First-principles data

Crystal & Symmetry & System & Method & Result & experiment \\
\hline
cubic TiWNi$_{4}$ & F$\bar{4}$3m, No. 216 & - & PET-OMat-S (machine-learned potential) & polycrystalline longitudinal sound velocity 5.659 km s⁻¹; aggregate shear-wave velocity V$_{S}$ 3.025 km s⁻¹; θ$_{D}$ from elastic constants 435.3 K & - \\
rutile GeO$_{2}$ & P4$_{2}$/mnm, No. 136 & at 10 GPa & GW (G0W0@PBE) & calculated smallest direct gap 3.926 eV & GeO2 (rutile, P42/mnm) at ambient pressure: band gap = 4.6 eV (single crystal, spectroscopic ellipsometry) \\
tetragonal ordered CdSe$_{0.5}$Te$_{0.5}$ & P$\bar{4}$m2, No. 115 & - & DFT-PBE & B$_{0}$ 39 GPa & - \\
L21 AuCuZn$_{2}$ & - & -2% uniaxial strain along [111] & r2SCAN+D3(BJ) & D(E) averaged from about 0.2 eV below to about 0.2 eV above E$_{F}$ 0.231 states/eV per atom; average band velocity magnitude at E$_{F}$ 14.27 10⁵ m/s & - \\